First-principles data

GGA-PBEsol run on titanite-type CaGe2O5 (C2/c) finished: CBM effective mass = 0.34 m_0
PET-MAD-S 1.6+D3(BJ) (machine-learned potential) run on NaLi2AgI4 (I-42m) finished: average volume per atom = 34.8 Å3/atom
GW (G₀W₀@HSE06) run on GeCl3 (R-3), under 1 GPa finished: theoretical Eg^dir = 6.928 eV, median optical excitation energy = 12.28 eV
r²SCAN run on Pt3Cu4 (R3m) finished: electronic density of states near the Fermi level (within about 0.2 eV) = 0.462 states/eV per atom
PBEsol+SOC run on ZnFeO2 (Pmmm) finished: electronic density of states near the Fermi level (within about 0.4 eV) = 0.686 states/eV per atom, maximum local spin moment = 3.424 Bohr magnetons, maximum on-site orbital magnetic moment (absolute value) = 0.117 Bohr magnetons
r²SCAN run on FeCo4Ni4 (I4/mmm) finished: electronic density of states near the Fermi level (within about 0.2 eV) = 0.937 states/eV per atom, DOS spin polarization near EF = -71.89 %, maximum local spin moment = 2.892 Bohr magnetons
WC run on La4CuO7 (C2/m), -1.6% uniaxial strain along [100] finished: electronic density of states near the Fermi level (within about 0.4 eV) = 0.063 states/eV per atom
HSEsol run on ordered W0.625Mo0.375 (P4/mmm) finished: average volume per atom = 15.4 Å3/atom
SOGGA run on NbRh (Cmmm) finished: average volume per atom = 15.3 Å3/atom [experiment: NbRh (P4/mmm): volume = 15.38 Å³/atom (diffraction)]
HSE06 run on SrBiFeNbO6 (R3), -2.25% (0001) biaxial strain, out-of-plane dimension fixed finished: net magnetization = 0.40 μB per atom
MACE-MPA-0+D3(BJ) (machine-learned potential) run on Cu2ZnI4 (Fmm2) finished: formation energy per atom = -0.56 eV per atom
TM run on TiNi4Al5 (P4/mmm) (remark: doubtful: it includes the strain energy of another functional's geometry) finished: formation energy per atom = -0.61 eV per atom